Calculated properties

Q: What does DFT-r2SCAN give for L12 LaSn3 in Pm-3m (remark: without LO-TO splitting)?
A: The highest zone-center phonon frequency is 141 cm-1.

Q: What does DFT (LDA) give for fluorite-type nickel disilicide (+3% biaxial strain in the (001) plane, other dimensions held)?
A: The density of states within about 0.2 eV of the Fermi level is 0.304 states/eV per atom, the mean Fermi velocity is 6.913 10⁵ m/s, the energy relative to the unstrained cell is 23.94 meV/atom and the mean in-plane stress, positive in tension is 9.248 GPa.

Task: estimate the PET-MAD-S 1.6 (machine-learned potential) result for the lead phosphide PbP in No. 12 (remark: doubtful: it includes the strain energy of another functional's geometry).
Answer: formation energy 0.10 eV/atom

Task: estimate the SevenNet-l3i5 (machine-learned potential) result for ordered Cs0.5Rb0.5Ga3 in No. 8.
Answer: formation energy -0.16 eV/atom

Q: What does PET-OMat-S (machine-learned potential) give for the lead hafnium sulfide PbHfS3 in No. 62?
A: The formation energy is -1.17 eV/atom.

Task: estimate the DFT-PBE result for HoFe3Tl2 intermetallic in No. 191.
Answer: lattice constant a 9.361 Å and lattice constant c 4.462 Å

Task: estimate the DFT-PBE result for Sn2Mo2S7Se in No. 6.
Answer: density of states within about 0.4 eV of the Fermi level 0.352 states/eV per atom

Q: What does DFT-PBEsol give for α-Sr3P2O8 (+1% uniaxial strain along [11-20])?
A: The calculated band gap is 5.56 eV.

Task: estimate the DFT-r2SCAN result for the palladium platinum nickel silicide PdPt2NiSi4 in No. 6 (at 2 GPa).
Answer: longest distance from Pt to its first shell of neighbours 2.910 Å and change in volume -1.077 %

Task: estimate the DFT-PBEsol result for beta-cobalt (spins alternating (001) planes).
Answer: density of states within about 0.4 eV of the Fermi level 2.163 states/eV per atom, largest spin moment on one atom 0.000 μB and energy relative to the ferromagnetic start 129.0 meV per Co atom
As measured, Co (cubic close-packed (fcc), nanocrystalline, Fm-3m) has an ordered moment of 1.8 μB (film, 21.6 nm, for Co, 300 K, SQUID magnetometry).

Q: What does DFT (LDA) give for an atomically thin sheet of HfTiAs2Br2 (+2% biaxial strain in its plane) (remark: doubtful)?
A: The electron affinity is 4.28 eV.

Q: What does DFT-PBEsol give for MoRu4 in P-6m2 (+1% biaxial strain in the (0001) plane)?
A: The density of states within about 0.2 eV of the Fermi level is 0.946 states/eV per atom, the energy relative to the unstrained cell is 5.237 meV/atom and the mean in-plane stress, positive in tension is 6.156 GPa.